Simulation summary

Ag2Mn2AsS6 (space group C2/m), AFM, alternating (001) planes by HSE06 => computed energy band gap 0.0 eV
KTlCdSnSe4 (space group I222) by sX-LDA => computed energy band gap 2.4 eV
chalcopyrite AlCuTe2 by HSE12s => computed energy band gap 2.4 eV; vs expt.: band gap 2.18 eV (single crystal, 80 K, absorption edge from transmission and reflection)
TaAuBr6 (space group R-3) by RS-DDH => computed energy band gap 1.7 eV
GaAlNBi (space group Pmn21), keeping the GaAlNSb lattice by HSE06+D3(BJ) => computed energy band gap 0.0 eV
Ag2Cu5 (space group I4/mmm), started as Immm by BEEF-vdW => computed energy band gap 0.0 eV
BaSrZr2O6 (space group I-42m) by B3LYP => computed energy band gap 5.5 eV
Ta2NiBr12 (space group P-1) by PBEsol => computed energy band gap 0.8 eV
SnMg3Se2Te2 (space group R3m), +1.2% (11-20) biaxial strain by HSE06 => computed energy band gap 0.8 eV
Hg3Cd2S2Te3 (space group Imm2), P = 6 GPa by r2SCAN => computed energy band gap 0.0 eV
InIr2Sc (space group Fm-3m) by r2SCAN => computed energy band gap 0.0 eV
Pb2Cd2SnSe5 (space group P-1), at 1 GPa by HSE12s => computed energy band gap 0.8 eV
rosiaite (PbSb2O6) by r²SCAN0 => computed energy band gap 4.4 eV; vs expt.: optical gap 3.54 eV (taking the edge as indirect, at an unstated temperature, by diffuse reflectance, on a powder)
BiAs3Se6 (space group P21/m), +1.5% equibiaxial strain in (001), other strain components zero by B3LYP => computed energy band gap 1.5 eV
Sn3Mg4S7 (space group Imm2), P = 2 GPa by GW (G₀W₀@r²SCAN) => computed energy band gap 0.5 eV
WV4 (space group I4/m) by r²SCAN+SOC => computed energy band gap 0.0 eV
PuGa2 (space group P6/mmm) by LDA => computed energy band gap 0.0 eV
Ta2Hf2S5Se3 (space group P3m1) by HSE06+D3(BJ) => computed energy band gap 0.0 eV
AuCuIn2 (space group P-6m2) by HISS => computed energy band gap 0.0 eV
tetragonal SrHfO3 (space group I4/mcm) by PBEsol => computed energy band gap 4.1 eV; vs expt.: SrHfO3 (cubic perovskite, Pm-3m): band gap 6.1 eV
PtSn2ZrSe8 (space group P2/m), P = 1 GPa by HSE06+D3 => computed energy band gap 0.8 eV
ZrMnF6 (space group R-3) by HSE06 (remark: doubtful) => computed energy band gap 5.7 eV
tetradymite-type Bi2Te2Se (space group R-3m), +3% uniaxial strain along [11-20] by PBE0 => computed energy band gap 1.0 eV; vs expt.: unstrained Bi2Te2Se (R-3m): band gap 0.29 eV (maximum of Bi2Te3-Bi2Se3 alloy series, near this composition)
C5H5NO3S (space group P21/c), P = 1.5 GPa by r²SCAN+D3(BJ) => computed energy band gap 3.1 eV
Hg3Ru2Y (space group P6/mmm) by PBEsol => computed energy band gap 0.0 eV
RuO4 (space group C2/c), P = 6 GPa by HSE06+D3 => computed energy band gap 3.5 eV
InSiTe3 (space group P-31m), +4.5% shear, axes [11-20] and [1-100] by r2SCAN => computed energy band gap 0.6 eV
C4H6N4O3S2 (space group P-1), at 2 GPa by HSE06+D3(BJ) (remark: doubtful: the cell isn't fully relaxed) => computed energy band gap 4.3 eV
Zn2PtSc3 (space group P-3m1) by r2SCAN => computed energy band gap 0.0 eV
VZrHfS6 (space group P3m1) by LDA => computed energy band gap 0.0 eV
ZnN2O6 (space group Pa-3) by HSE06@PBE => computed energy band gap 5.5 eV
InAl2As3 (space group Cmc21), [001] axis strained uniaxially by +1.5% by r2SCAN => computed energy band gap 1.6 eV